Computed values

At the HSE06+D3 level, MgSnS2 [No. 62] shows a volume of 23 Å³/atom.
According to r²SCAN+rVV10, Sr2AlHF6 [No. 62] has a volume of 14 Å³/atom.
According to r²SCAN+rVV10, Be2SnSiAs4 [No. 17] has a volume of 20 Å³/atom.
According to r2SCAN, LaRuSi2 [No. 63] has a volume of 19 Å³/atom.
At the LDA level, YThBeAl2Si3 [No. 156] shows a volume of 19 Å³/atom.
At the r2SCAN level, LiMgBeSi2B11 [No. 36] shows a volume of 9 Å³/atom.
According to r2SCAN, MnFe4PSe4 [No. 13] has a volume of 22 Å³/atom.
According to HSE06, Mg2SiO4 [No. 74] has a volume of 10 Å³/atom. When Mg2SiO4 (Pnma) is measured, the volume is 10.37 Å³/atom (295 K, diffraction).
According to r²SCAN+rVV10, CsNi5Ge3 [P4/mmm] has a volume of 17 Å³/atom.
According to HSE06, KBiO3 [No. 167] has a volume of 17 Å³/atom.
At the r2SCAN level, BaPd2Sn [No. 59] shows a volume of 26 Å³/atom.
At the rev-vdW-DF2 level, PtBr2F2 [No. 15] shows a volume of 21 Å³/atom.
According to r2SCAN, HoNi4In [No. 216] has a volume of 14 Å³/atom.
At the HSE06 level, CaScGaO4 [No. 62] shows a volume of 13 Å³/atom.
According to HSEsol, Au8In7SnSe16 [No. 81] has a volume of 28 Å³/atom.
According to r2SCAN, Hf4GaPb2N2 [No. 194] has a volume of 19 Å³/atom.